DFT results

crystal	space group	system	expt.	theory	remark	result
Ge₂ZrTiO₈	P4̄2m	in the Hf₂ZrTiO₈ lattice	-	DFT-r2SCAN	-	calculated E_gap 0.39 eV
metatelluric acid	P2₁2₁2₁	in the H₂SeO₄ lattice	-	r²SCAN+D3(BJ)	doubtful	orientationally averaged effective hole mass (harmonic average) 6.062 mₑ
Ti₂ZnCdO₆	R3	-	-	MACE-MPA-0 (machine-learned potential)	-	C44 27.76 GPa; Poisson's ratio (Hill) 0.362; longitudinal wave velocity of the polycrystalline aggregate 6.410 km/s; transverse wave speed c_T in a polycrystalline solid 2.979 km/s; Debye temperature Θ_D from the average sound velocity 443.3 K
SnMn₃As₄O₁₆	Pm	-	-	PBE+U	-	length of lattice vector a 5.136 angstrom; lattice constant b 6.170 angstrom; unit-cell edge length c 10.50 angstrom; angle β between the conventional lattice vectors a and c 90.60 degrees
cubic perovskite PbSnO3	Pm-3m	-	PbSnO3 (Fd-3m): band gap = 2.8 eV (powder, UV-vis diffuse reflectance)	PW91	-	calculated smallest valence-to-conduction band gap at the same k-point 2.209 eV
SnGe₂SiO₈	Imm2	at a pressure of 8 GPa	-	HSE06@PBE	-	calculated smallest valence-to-conduction band gap at the same k-point 4.123 eV
TiGeO₄	Cmmm	ε_biax = +1.6% in the (001) plane	-	DFT-PBE	doubtful	lowest zone-centre optic mode frequency (negative when imaginary) -36.20 cm⁻¹; average high-frequency dielectric constant 6.041; directionally averaged long-wavelength refractive index 2.458
Zn2SeTe	P3m1	+4.5% shear strain between [1-100] and [0001]	unstrained ZnSe0.5Te0.5 (alloy, F-43m): band gap = 2.3 eV	HSE06@PBE	-	calculated smallest valence-to-conduction band gap at the same k-point 1.337 eV
KLiNb2O6	R3m	R3m order with 40% unlike pairs	-	SevenNet-l3i5 (machine-learned potential)	-	mean atomic volume 16.6 Å3/atom
Cd₃Mg₅Se₈	P222	-	-	WC	-	electron band mass 0.15 mₑ
ZnMg₅O₆	Cmmm	-	-	DFT-PBEsol	-	formation enthalpy -2.59 eV atom⁻¹
LiAgTe	P4/nmm	-	-	DFT-PBEsol	-	density of states within about 0.4 eV of the Fermi energy 0.169 states/eV per atom
strontium titanate	Imma	-1% uniaxial deformation along [100]	unstrained SrTiO3 (Pm-3m): volume = 11.91 Å³/atom (diffraction)	DFT-PBEsol	-	mean atomic volume 11.8 Å3/atom
zinc-blende cadmium sulfide	F4̄3m	+1% uniaxial deformation along [001]	unstrained CdS (F-43m): volume = 24.81 Å³/atom (diffraction)	PET-OMat-S (machine-learned potential)	-	mean atomic volume 26.2 Å3/atom
Al₄InP₅	R3m	-	-	PET-OMAD-S (machine-learned potential)	-	C44 33.62 GPa; Poisson's ratio (Hill) 0.288; empirical Vickers hardness estimate 5.856 GPa; longitudinal wave velocity of the polycrystalline aggregate 6.663 km/s; transverse wave speed c_T in a polycrystalline solid 3.637 km/s; Debye temperature Θ_D from the average sound velocity 435.0 K
Ba2ZrTiO6	P4/mmm	-	-	DFT-PBE	-	electron band mass 0.63 mₑ
Ba3SrMo4O16	P1	+1.5% biaxial strain in the (010) plane, other dimensions held	-	DFT-r2SCAN	doubtful	orientationally averaged effective hole mass (harmonic average) 3.492 mₑ
L11 CuNi	R3̄m	(0001) biaxial strain, ε_∥ = +2%, ε_⊥ = 0	-	DFT-PBEsol	-	avg. NN distance r_NN 2.501 angstrom; minimum first-shell distance around Cu 2.501 angstrom; largest Cu–ligand distance in the first coordination shell 2.523 angstrom
spinel cobalt(II,III) oxide	-	at a pressure of 3 GPa	Co3O4 (Fd-3m) at ambient pressure: ordered moment = 3.25 μB (for Co, 4.2 K, Co2+ site)	optB88-vdW	-	largest local magnetic moment (spin contribution) 2.221 Bohr magnetons
lead titanate	R3m	-	PbTiO3 (P4mm): volume = 12.66 Å³/atom (90 K, diffraction)	DFT-PBE	-	mean atomic volume 12.9 Å3/atom
Ni₄Fe₃	C2/m	(100) biaxial strain, ε_∥ = -3%, ε_⊥ = 0	-	WC	-	calculated E_gap 0.00 eV
bismuth	Fm3̄m	-	Bi (R-3m): volume = 35.07 Å³/atom (78 K, diffraction)	DFT (LDA)	-	mean atomic volume 30.0 Å3/atom
Sn2SSeTe2	P3m1	-	-	rev-vdW-DF2	-	formation enthalpy -0.20 eV atom⁻¹
NiZr₃Si₄	Pm	at a pressure of 7.5 GPa	-	optB88-vdW	-	density of states at the Fermi level 0.597 states/eV per atom